Calculated properties

Compound & Symmetry & System & Theory & Result & experimental value \\
\hline
Na2 P2 Si1 & Ibam, no. 72 & - & HSE06 & calculated bandgap energy 1.6 eV & - \\
wurtzite lithium bromide & - & (101̄0) face & r2SCAN & ionization energy 7.4 eV & - \\
Al2 Ge1 Te1 & I4̄2d, no. 122 & - & a learned potential, at 300 K with vibrations, on a structure that the potential relaxed and DFT didn't & volume at 300 K from a machine-learned potential including vibrational effects 26.47 Å3/atom & - \\
BaUS3 & Pnma & - & r2SCAN & V/N 28 Å3/atom & volume = 27.70 Å³/atom (100 K, diffraction) \\
Al16 Ni7 Ti6 & Fm3̄m, no. 225 & (100) face, non-spin-polarized & r2SCAN & γ_surf 2.1 J m⁻² & - \\
Ge1 N3 Ti4 & P6₃/mmc, no. 194 & - & PBEsol+DMFT at 600 K, paramagnetic & m*/m_band (DMFT) 1.18; γ_DMFT per f.u. 11.2 mJ/(mol K²); instantaneous local moment from dynamical mean-field theory 1.546 μ_B; DMFT local moment m_loc on long timescales 0.10 μ_B; DMFT bandgap Eg in the PM phase 0.0 eV & - \\
Ni1 P1 Sc1 & Pnma, no. 62 & - & PBEsol+DMFT at 600 K with a fixed double counting & magnetic-ion character at the poorer band edge in DMFT, set to 0 if gapless or if a wide band determines the gap 0.00 % & - \\
2H-molybdenum(IV) selenide & - & - & r²SCAN+rVV10 & B0 48 GPa & bulk modulus = 45.7 GPa (2H, high-pressure X-ray diffraction) \\
Ag1 Fe2 Mo3 O12 & P1̄, no. 2 & - & r²SCAN+U & V/N 14 Å3/atom & - \\
Ga3 Mn2 & P3̄m1, no. 164 & (101̄2) face & r2SCAN & γ_surf 1.2 J m⁻² & - \\
B2 Fe1 Tc2 & P4/mbm, no. 127 & - & r2SCAN & net magnetization 0.0 μB per atom & - \\
Ba2 Cd1 S3 & Pnma, no. 62 & - & r²SCAN+rVV10 & formation energy -1.9 eV/atom & - \\